DFT results

## CoFe3Ni4 in No. 123, applied [100]–[001] shear of +4.5%
GGA-PBEsol results
maximum site-projected spin moment: 2.508 μ_B
shear stress σs: 6.611 GPa

## Sr2FeO4 in I4/mmm, spins up-up-down-down
LDA results
maximum site-projected spin moment: 2.609 μ_B
experiment: Sr2FeO4 (I4/mmm): ordered moment = 2.65 μB (for Fe, 1.8 K, neutron powder diffraction)

## SrVF6 in No. 166, AFM stacking of FM (10-11) layers
B3LYP results
maximum site-projected spin moment: 0.944 μ_B

## Fe2Tl2As in No. 42
GGA-PBE results
maximum site-projected spin moment: 2.650 μ_B

## Ba4CuO5 in I4/m
GGA-PBEsol results
maximum site-projected spin moment: 0.534 μ_B

## MgMnTeO6 in P312, at 6 GPa
DD-r²SCANH results
remark: not the ground state
maximum site-projected spin moment: 2.884 μ_B

## Rb2MgMnF6 in No. 225, AFM stacking of FM (111) layers
r²SCAN results
maximum site-projected spin moment: 4.617 μ_B
energy referenced to the solution from a ferromagnetic initial guess: -0.65 meV per Mn atom

## Pb4MnSe2Te3 in No. 107, +2.4% (001) biaxial strain, out-of-plane dimension fixed
r²SCAN+rVV10 results
remark: not the ground state
maximum site-projected spin moment: 4.591 μ_B
elastic strain energy: 12.78 meV atom⁻¹
average of the two in-plane principal stresses (tension taken as positive): 2.620 GPa

## MgFeCl6 in No. 148, AFM stacking of FM (0001) layers
SOGGA results
maximum site-projected spin moment: 1.653 μ_B

## Cu2CoSnS4 in No. 42, uniaxially strained by -3% along [010]
HSE results
maximum site-projected spin moment: 2.399 μ_B

## BiCrCl6 in No. 5, up-up-down spin configuration
HSE results
maximum site-projected spin moment: 2.782 μ_B
relative energy (ferromagnetic start = 0): -0.975 meV per Cr atom

## AmOCl in No. 129, uniaxially strained by +1.5% along [110]
AM05+U results
maximum site-projected spin moment: 6.115 μ_B

## Fe2S3 in No. 163
BLYP results
remark: doubtful: the result may owe much to the strain of another method's geometry
maximum site-projected spin moment: 0.882 μ_B

## Ti2NbVO8 in No. 10, +1.5% (001) biaxial strain, out-of-plane dimension fixed
HSE results
maximum site-projected spin moment: 1.829 μ_B

## antifluorite K2OsBr6, uniaxially strained by +1% along [111]
HSE results
remark: doubtful: the cells may be in different spin or electronic states, so their differences needn't come from the stated change
maximum site-projected spin moment: 1.619 μ_B

## Hg2CrAl3O8 in No. 166
GGA-PBEsol results
maximum site-projected spin moment: 2.830 μ_B

## V2OH2F2 in No. 15, applied [010]–[001] shear of +3.6%
TASK results
maximum site-projected spin moment: 2.108 μ_B

## tetragonal BiFeO3, uniaxially strained by -1.5% along [100]
optB88-vdW results
maximum site-projected spin moment: 3.673 μ_B
experiment: unstrained BiFeO3 (rhombohedrally distorted perovskite, R3c): ordered moment = 4.11 μB (single crystal, for Fe)

## VInF3 in Pm-3m
LDA results
maximum site-projected spin moment: 2.042 μ_B

## Rb2TlTb3S6 in No. 12
r²SCAN results
maximum site-projected spin moment: 5.809 μ_B

## OsTlCl6 in No. 166
HSE results
maximum site-projected spin moment: 2.105 μ_B

## C2CuN2Se2 in No. 12, at p = 1 GPa
HSE06+D3(BJ) results
remark: doubtful
maximum site-projected spin moment: 0.382 μ_B

## PbNi2Br6 in No. 162
DD-r²SCANH results
maximum site-projected spin moment: 1.641 μ_B

## NiMoO4 in No. 63, ↑↓↑↓ spin order
Hartree-Fock results
maximum site-projected spin moment: 1.870 μ_B
relative energy E_rel (ferromagnetic start = 0): -0.378 meV per Ni atom
experiment: NiMoO4 (C2/m): ordered moment = 1.62 μB (for Ni, 1.5 K, neutron powder diffraction)

## SrVO3 in No. 11
B1WC results
maximum site-projected spin moment: 0.980 μ_B

## EuCuSF in P4/nmm, +2% uniaxial strain along [001]
TASK results
maximum site-projected spin moment: 6.582 μ_B

## IrSi4O10 in P4/ncc, on the lattice of CoSi4O10
LDA+U results
maximum site-projected spin moment: 1.730 μ_B

## CuCrTe2 in R-3m, at 2 GPa
HSE results
maximum site-projected spin moment: 3.323 μ_B

## Cs3TiF6 in I4/mmm
r²SCAN results
maximum site-projected spin moment: 0.905 μ_B

## C12H12Br2Cl2CuN2 in No. 2, biaxially strained by -1.5% in the (001) plane
LDA results
maximum site-projected spin moment: 0.439 μ_B

## pyrochlore Y2Mo2O7
HSE results
maximum site-projected spin moment: 1.802 μ_B

## Mn2TaNbO8 in No. 3
TASK results
maximum site-projected spin moment: 3.848 μ_B